lime (CaO) was studied in SCAN+rVV10, where its cell volume per atom equals 13.8 A^3/atom. Measurements on it find a volume of 13.97 Å³/atom (293 K, diffraction). cristobalite-type PNO [I2_12_12_1] ((010) in-plane biaxial strain of +2%) was studied in PET-MAD-S 1.6 (machine-learned potential), where its lowest optical phonon frequency at Γ (imaginary shown as negative) equals 207.1 cm^-1, its average lattice thermal conductivity at 300 K equals 49.91 W/mK and its mean phonon thermal conductivity κph at 300 K, excluding phonon-isotope scattering equals 49.97 W/mK. Within r2SCAN meta-GGA, Sc4BiSb3S4 [I4mm] is found to have a lowest optical phonon frequency at Γ (imaginary shown as negative) of 47.93 cm^-1. TiGeO4 [I-4m2] ((001) in-plane biaxial strain of +2%) was studied in r2SCAN meta-GGA (remark: doubtful: two programs disagree under PBEsol), where its average lattice thermal conductivity at 300 K equals 18.55 W/mK, its lattice thermal conductivity perpendicular to the c axis at 300 K equals 19.38 W/mK, its lattice thermal conductivity parallel to c (300 K) equals 16.88 W/mK and its mean phonon thermal conductivity κph at 300 K, excluding phonon-isotope scattering equals 18.82 W/mK. Within HSE06 hybrid DFT, GaAlPSb [Pmc2_1] (fixed GaAlAsSb cell) is found to have a theoretical band gap of 0.80 eV. Within r2SCAN meta-GGA, Y2In3Ga3N8 [P3m1] (remark: without LO-TO splitting) is found to have a maximum zone-center phonon frequency (no LO-TO splitting) of 720 cm^-1. Ce2N2S [P-3m1] was studied in DFT (PBEsol), where its formation energy equals -1.77 eV/atom. Within HSE06 hybrid DFT, Sr3Zn3BiAs2H3 [R3] (at 5 GPa) is found to have a lowest optical phonon frequency at Γ (imaginary shown as negative) of 75.54 cm^-1. Within HSE06 hybrid DFT, TaMoW6 [P4/mmm] (remark: doubtful: it includes the strain energy of another functional's geometry) is found to have a formation energy of -0.06 eV/atom. Within DFT (PBEsol), GaAl3Sb2As2 [Pmm2] is found to have a bulk modulus B of 61 GPa. TaMoW8 [P-1] was studied in PET-MAD-S 1.6 (machine-learned potential), where its bulk modulus B equals 220 GPa. Within rVV10, HHgCl3 [P-1] is found to have a formation energy of -0.67 eV/atom.